monoclinic SrVO₂ in C2/m by PBEsol+U -> total magnetic moment per atom 0.00 μB/atom
monoclinic Cu₂NiSiS₃Te in Cm by PBEsol+DMFT -> computed bandgap energy 0.00 eV
tetragonal BaFeRhP₂ in I4̄m2, +0.5% uniaxial strain along [001] by hybrid DFT (HSE06) -> computed bandgap energy 0.00 eV
rhombohedral InB₄As₂P₃ in R3m by DFT (PBEsol) -> E_form -0.03 eV per atom
monoclinic Li₆YLuAs₄ in C2/m, +3% biaxial strain in the (100) plane by hybrid DFT (HSE06) -> maximum first-shell bond length around arsenic 3.055 angstrom, perpendicular strain ε⊥ along the (100) normal -1.002 %
rhombohedral ordered HgSe₀.₇₅Te₀.₂₅ in R3m by BEEF-vdW -> E_form -0.06 eV per atom
orthorhombic strontium zincate in Pnma by rigid-ion Morse (force field) (remark: without LO-TO splitting) -> highest optical phonon frequency at Γ 749 cm⁻¹
rhombohedral Ag₂Ni₃Sn₂ in R3̄m by AM05 -> E_form -0.11 eV per atom
8H-carborundum in P6₃mc, +3% uniaxial strain along [1-100], other dimensions held by DFT (PBEsol) -> strain energy 13.74 meV/atom, axial stress under uniaxial loading (tensile positive) 13.90 GPa
orthorhombic Pb₃Ge₅ in Amm2, on the lattice of Sn3Ge5 by DFT (r2SCAN) -> average nearest-neighbor distance 2.541 angstrom, average distance from the Pb site to its 4 nearest neighbors 2.708 angstrom
tetragonal HfV₃Pt₄ in I4mm by DFT (PBEsol) (remark: doubtful: the cell and its end members may not have kept one structure) -> enthalpy of mixing ΔH_mix from the P4/nmm end members HfPt and VPt 35.43 meV/atom
orthorhombic platinum dialuminide in Pnnm, on the lattice of PtSi2 by DFT (PBEsol) -> N(E) within ~0.2 eV of EF 0.391 states/eV per atom
hexagonal TaTi₂AlB₈ in P6/mmm by MS2 (remark: doubtful: it includes the strain energy of another functional's geometry) -> E_form -0.69 eV per atom
rhombohedral CoPt₂NiSi₂ in R3m by r²SCAN+rVV10 -> E_form -0.47 eV per atom
Ce2TeH4 in R-3m by DFT (PBEsol) -> elastic tensor component C13 29.29 GPa, elastic tensor component C33 142.2 GPa, elastic tensor component C44 31.98 GPa, largest atomic spin magnetic moment 0.792 Bohr magnetons, νH 0.242, isotropic aggregate VP 4.416 km/s
cubic ordered Mg₀.₇₅Zn₀.₂₅Te in P4̄3m by PBEsol+D3(BJ) (remark: doubtful: it includes the strain energy of another functional's geometry) -> E_form -0.61 eV per atom
tetragonal GePbS₄ in I4̄ by DFT (r2SCAN) (remark: doubtful) -> CBM effective mass 0.41 m_0
Zr3Ta2AlC2 in P3m1 by hybrid DFT (HSE06) (remark: doubtful: it includes the strain energy of another functional's geometry) -> E_form -0.57 eV per atom
orthorhombic ordered Sc₀.₂₅Al₀.₇₅N in Amm2, at 10 GPa by DFT (r2SCAN) (remark: without LO-TO splitting) -> highest optical phonon frequency at Γ 780 cm⁻¹
δ3-molybdenum mononitride by MACE-MPA-0 (machine-learned potential) -> mean atomic volume 9.9 Å³/atom [observed: volume = 10.01 Å³/atom (diffraction)]
orthorhombic LaCuGa₂Al in Imm2 by optB88-vdW (remark: doubtful: it includes the strain energy of another functional's geometry) -> E_form -0.54 eV per atom
cubic Ni₂CuAl in Fm3̄m by DFT (PBEsol) -> mean atomic volume 11.2 Å³/atom
trigonal dimagnesium silicate in P3̄m1 by r²SCAN+D4 -> computed bandgap energy 5.63 eV [observed: Mg2SiO4 (forsterite, Pnma): optical gap = 7.5 eV (single crystal, onset of absorption, possibly excitonic, band gap may be higher, optical transmission)]
Cu2Sb-type manganese aluminum germanide, at 10 GPa by DFT (LDA) -> N(E) within ~0.2 eV of EF 0.597 states/eV per atom, degree of spin polarisation around EF -34.91 %, largest atomic spin magnetic moment 1.840 Bohr magnetons [observed: MnAlGe (P4/nmm) at ambient pressure: ordered moment = 1.4 μB (powder, for Mn, neutron diffraction)]
trigonal Ba₂Rh in P3̄m1, on the lattice of Ba2Au by PET-OMAD-S (machine-learned potential) (remark: without LO-TO splitting) -> highest optical phonon frequency at Γ 87 cm⁻¹
Ga2CS in I-42d by hybrid DFT (HSE06) -> computed min. direct gap 2.545 eV
orthorhombic GaAl₂Sb₃ in Immm by rSCAN -> N(E) within ~0.2 eV of EF 0.325 states/eV per atom
YSeO3F in P21/m, -1.5% uniaxial strain along [100] by r²SCAN+D3(BJ)-ATM -> mean atomic volume 16.4 Å³/atom
monoclinic NaSbTi₂O₆ in C2/m by MACE-MPA-0 (machine-learned potential) (remark: without LO-TO splitting) -> highest optical phonon frequency at Γ 783 cm⁻¹
cubic ordered IrAl₀.₅Ga₀.₅ in Fm3̄m by hybrid DFT (HSE06) -> N(E) within ~0.2 eV of EF 0.178 states/eV per atom, average electron speed at the Fermi level 5.830 10⁵ m/s
trigonal Ni₉In₂Sb in P3̄m1 by DFT (PBEsol) -> enthalpy of mixing ΔH_mix from the Pm3̄m end members Ni₃In and Ni₃Sb -23.28 meV/atom, νH 0.317, isotropic aggregate VP 5.427 km/s, polycrystalline transverse sound velocity 2.810 km/s, θD from the mean sound velocity 404.2 K
hexagonal Rh₂B₃ in P6₃/mmc by hybrid DFT (HSE06) (remark: without LO-TO splitting) -> highest optical phonon frequency at Γ 665 cm⁻¹